Computed values

Compound  Space group  System  Functional  Remark  Result  experimental value
Sn₄AlLi₃La₂  P4̄m2, tetragonal  -  SCAN+rVV10  -  near-Fermi-level density of states (DOS, window half-width ≈ 0.2 eV) 0.112 states/eV per atom  -
Ta5WMn4  P4/mmm  -  LDA  doubtful: it includes the strain energy of another functional's geometry  heat of formation -0.18 eV per atom  -
Ga₇P₂As₄Sb  R3m, rhombohedral  -  LDA  doubtful: it includes the strain energy of another functional's geometry  heat of formation -0.30 eV per atom  -
Sr₆TeS₄Se  C2/m, monoclinic  -  HSE06  doubtful  CBM effective mass 0.40 m₀  -
Cs₂GeClBr₃  Immm, orthorhombic  -  LDA  doubtful  optical reflectivity at a wavelength of 589 nm 16.07 %; k at 589 nm 0.302  -
atokite (SnPd₃)  -  biaxially strained by -3% in the (111) plane  r²SCAN  -  optical reflectivity at a wavelength of 589 nm 67.77 %; refractive index at a wavelength of 589 nm 3.359; k at 589 nm 4.763; refractive index at a wavelength of 193 nm 1.543; k at 193 nm 1.683  -
ordered Mg₀.₂₅Zn₀.₇₅Se₀.₅Te₀.₅  Cmmm, orthorhombic  -  LDA  -  near-Fermi-level density of states (DOS, window half-width ≈ 0.2 eV) 0.344 states/eV per atom  -
CuTa₅  C2/m, monoclinic  -  GGA-PBEsol  -  V/N 17.0 Å³/atom  -
Y4AuAl3  Pmm2  -  PET-OMat-S (machine-learned potential)  -  heat of formation -0.54 eV per atom  -
Fe₄ReV  F4̄3m, cubic  biaxially strained by -2% in the (001) plane  r²SCAN  doubtful  net magnetization 1.40 μB per atom  -
Ni₂RuMgC  P4/mmm, tetragonal  -  HSE06  -  lowest ω_opt(Γ) (< 0 if imaginary) 152.9 1/cm  -
Zn₂Ni₂NbTi  P3̄m1, trigonal  biaxially strained by +1.5% in the (0001) plane  GGA-PBEsol  -  near-Fermi-level density of states (DOS, window half-width ≈ 0.2 eV) 0.482 states/eV per atom; strain energy per atom 5.905 meV/atom; direction-averaged in-plane stress σip (positive for tension) 5.380 GPa  -
ZnCoFe  P3m1, trigonal  -  SOGGA11  -  near-Fermi-level density of states (DOS, window half-width ≈ 0.2 eV) 1.000 states/eV per atom; spin polarization near EF -56.55 %; largest atomic spin magnetic moment 2.402 Bohr magnetons  -
Al4PAs3  Amm2  -  r²SCAN  -  hole effective mass mh* harmonically averaged over directions 0.287 m₀; Hill-averaged shear modulus GH 46.86 GPa; aggregate Young's modulus Y (VRH) 117.6 GPa; Poisson's ratio (Voigt–Reuss–Hill average) 0.255; Vickers hardness (empirical model) 7.076 GPa  -
Al₄YLaCa₂Si₄  C2/m, monoclinic  -  MACE-MPA-0 (machine-learned potential)  -  heat of formation -0.49 eV per atom  -
MoVPtS₆  Cm, monoclinic  keeping the PtVMoSe₆ lattice  OFR2  -  near-Fermi-level density of states (DOS, window half-width ≈ 0.2 eV) 0.450 states/eV per atom  -
CoFe2Se4  C2/m  -  HSE06  -  near-Fermi-level density of states (DOS, window half-width ≈ 0.2 eV) 0.268 states/eV per atom; spin polarization near EF 95.27 %; largest atomic spin magnetic moment 3.356 Bohr magnetons  -
AlAs  -  -  GGA-PBEsol  -  V/N 22.9 Å³/atom  volume 22.67 Å³/atom (diffraction)
chalcopyrite ZnSiP₂  I4̄2d, tetragonal  biaxially strained by -1.6% in the (110) plane  HSE06  -  computed band-gap energy 1.80 eV  unstrained ZnSiP2 (I-42d): band gap 2.07 eV (experimental pseudodirect gap quoted from Landolt-Börnstein)
Sc₂O₃  Pbca, orthorhombic  biaxially strained by +1.2% in the (100) plane  GW (G0W0@r2SCAN)  -  computed band-gap energy 6.24 eV  unstrained Sc2O3 (Ia-3): band gap 6.3 eV
Al₃Cu₂Pt  P3̄m1, trigonal  -  LDA (VWN)  -  near-Fermi-level density of states (DOS, window half-width ≈ 0.2 eV) 0.239 states/eV per atom  -
Ru3Pt2Ni  P3m1  -  LDA  doubtful: it includes the strain energy of another functional's geometry  heat of formation 0.08 eV per atom  -
InSbS₂  R3m, rhombohedral  biaxially strained by +0.75% in the (0001) plane  r2SCAN+rVV10  -  hole effective mass mh* harmonically averaged over directions 0.435 m₀; strain energy per atom 0.669 meV/atom; direction-averaged in-plane stress σip (positive for tension) 0.546 GPa  -
Pt₂NbLi  P4/mmm, tetragonal  biaxially strained by +2% in the (001) plane  LAK  -  near-Fermi-level density of states (DOS, window half-width ≈ 0.2 eV) 0.616 states/eV per atom; Fermi velocity averaged over the Fermi surface 5.247 10⁵ m/s; strain energy per atom 6.512 meV/atom; direction-averaged in-plane stress σip (positive for tension) 3.074 GPa  -
RbMgBiCl6  P312  -  AK13  doubtful  CBM effective mass 5.53 m₀  -
BaAg2SnSe3Te  P1  -  MS-B86bl  -  heat of formation -0.68 eV per atom  -
Cu₃PdAg₄  C2/m, monoclinic  -  EAM (force field)  -  lowest ω_opt(Γ) (< 0 if imaginary) 59.18 1/cm  -
CuCoTi  P4/nmm, tetragonal  -  MACE-MPA-0 (machine-learned potential)  -  Hill-averaged shear modulus GH 51.71 GPa; aggregate Young's modulus Y (VRH) 139.1 GPa; energy difference ΔE with respect to the Cmcm phase 44.45 meV/atom; Poisson's ratio (Voigt–Reuss–Hill average) 0.345  -
VCo₂GeSi₂  P4/mmm, tetragonal  -  MS0  doubtful  computed band-gap energy 0.00 eV  -
MoVNb₂  P4/mmm, tetragonal  -  r²SCAN  -  C13 147.8 GPa; C33 303.7 GPa; C44 10.07 GPa; Poisson's ratio (Voigt–Reuss–Hill average) 0.429; longitudinal wave velocity of the polycrystalline aggregate 5.301 km/s; polycrystalline transverse sound velocity 1.872 km/s  -
CoTeBr  P21/m  -  LDA  -  hole effective mass mh* harmonically averaged over directions 1.462 m₀  -
CuNa₅O₂Te  P4/mmm, tetragonal  [100]–[001] shear strain: +1.2%  r²SCAN  -  strain energy per atom 0.118 meV/atom; shearing stress (τ) 0.138 GPa  -